{"compound": "cubic ordered Si0.5Sn0.5", "space_group": "Fm-3m", "method": "PBEsol", "electronic density of states near the Fermi level (within about 0.2 eV) [states/eV per atom]": 0.524, "⟨vF⟩ [10⁵ m/s]": 12.91, "modulus of rigidity (Hill average) [GPa]": 23.76, "isotropic Young's modulus in the Voigt–Reuss–Hill (VRH) scheme [GPa]": 64.44, "structural energy difference relative to the P3m1 form [meV per atom]": 126.3, "Voigt-Reuss-Hill Poisson ratio ν_VRH": 0.356}
{"compound": "tetragonal ReWO6", "space_group": "P4/mmm", "system": "+1% uniaxial strain along [001]", "method": "AM05", "average volume per atom [Å³/atom]": 13.7}
{"compound": "Ge-IV", "method": "r2SCAN", "electronic density of states near the Fermi level (within about 0.2 eV) [states/eV per atom]": 0.137}
{"compound": "ScLuAl2O6", "space_group": "I-42m", "method": "PBEsol", "enthalpy of formation [eV/atom]": -3.21}
{"compound": "orthorhombic InAuSTe", "space_group": "I212121", "method": "PET-OMat-S (machine-learned potential)", "remark": "without LO-TO splitting", "maximum zone-center phonon frequency (no LO-TO splitting) [1/cm]": 253}
{"compound": "hexagonal GaS", "method": "LDA", "average volume per atom [Å³/atom]": 20.7, "lab value": "volume = 21.57 Å³/atom (diffraction)"}
{"compound": "zinc-blende BP", "space_group": "F-43m", "method": "PBEsol", "theoretical band gap [eV]": 1.11, "lab value": "band gap = 2.0 eV (300 K)"}
{"compound": "cubic BiPbLi", "space_group": "F-43m", "method": "MACE-MPA-0 (machine-learned potential)", "enthalpy of formation [eV/atom]": -0.14}
{"compound": "hexagonal V3Ga3N8", "space_group": "P-6", "system": "-0.8% uniaxial strain along [11-20]", "method": "revPBE", "remark": "doubtful: the gap is so narrow that the bands may be crossed or inverted", "theoretical band gap [eV]": 0.06}
{"compound": "raspite (WPbO4)", "space_group": "P21/c", "system": "+1% uniaxial strain along [100]", "method": "PBEsol", "theoretical band gap [eV]": 2.58, "lab value": "unstrained WPbO4 (P21/c): optical gap = 3.75 eV (6 K, exciton band from reflectance with Kramers-Kronig analysis)"}
{"compound": "tetragonal RbCs2Br3", "space_group": "I4/mmm", "system": "on the lattice of Cs2RbCl3", "method": "PBE", "lowest zone-centre optic mode frequency (negative when imaginary) [1/cm]": 16.02, "ε∞ (isotropic average)": 2.683}
{"compound": "trigonal InGa2P3", "space_group": "P3m1", "system": "-1.5% biaxial strain in the (0001) plane", "method": "GW (G₀W₀@PBE)", "theoretical band gap [eV]": 1.75}
{"compound": "hexagonal HgGeNP", "space_group": "P-6m2", "method": "r²SCAN+rVV10", "theoretical band gap [eV]": 0.00}
{"compound": "orthorhombic Bi4MnCrEu2", "space_group": "Imm2", "method": "PET-OMat-S (machine-learned potential)", "average volume per atom [Å³/atom]": 29.0}
{"compound": "HfN", "space_group": "F-43m", "method": "WC", "remark": "doubtful", "⟨vF⟩ [10⁵ m/s]": 7.419}
{"compound": "monoclinic ordered KNaSi0.25Ge0.75As2", "space_group": "C2", "system": "-2.4% biaxial strain in the (001) plane", "method": "PBE", "conduction-band effective mass [m_0]": 1.06}
{"compound": "monoclinic AlNa3P2", "space_group": "C2/c", "system": "-4.5% biaxial strain in the (001) plane", "method": "GLLB-SC", "conduction-band effective mass [m_0]": 0.57}
{"compound": "MoSnS4", "system": "sheet", "method": "PBE", "lattice parameter along the a axis [Å]": 3.345, "b-axis length [Å]": 6.313, "mean nearest-neighbour (NN) spacing [Å]": 2.459, "vertical distance between the top and bottom atoms [Å]": 3.139, "shortest Mo–neighbor distance in the first coordination shell [Å]": 2.407, "longest Mo bond length in the first coordination shell [Å]": 2.439}
{"compound": "tetragonal Ni2PCl", "space_group": "P-4m2", "method": "PBE", "lowest zone-centre optic mode frequency (negative when imaginary) [1/cm]": 113.8}
{"compound": "chalcopyrite MgSiN2", "space_group": "I-42d", "system": "-2.25% uniaxial strain along [110]", "method": "PBE", "average volume per atom [Å³/atom]": 10.7}
{"compound": "15R-SiC", "system": "+2.25% shear strain between [0001] and [11-20]", "method": "PET-MAD-S 1.6 (machine-learned potential)", "strain energy [meV per atom]": 2.338, "shear component of the stress tensor [GPa]": 3.279}
{"compound": "ZnBi2SnO6", "space_group": "Cm", "method": "PBEsol", "harmonic average of the effective mass of holes over crystal directions [m_0]": 1.152}
{"compound": "In2AlBi3", "space_group": "P3m1", "method": "MACE-MPA-0 (machine-learned potential)", "lowest zone-centre optic mode frequency (negative when imaginary) [1/cm]": 24.72}
{"compound": "MnBi2Te4", "system": "sheet", "method": "rSCAN", "ionization potential [eV]": 4.99}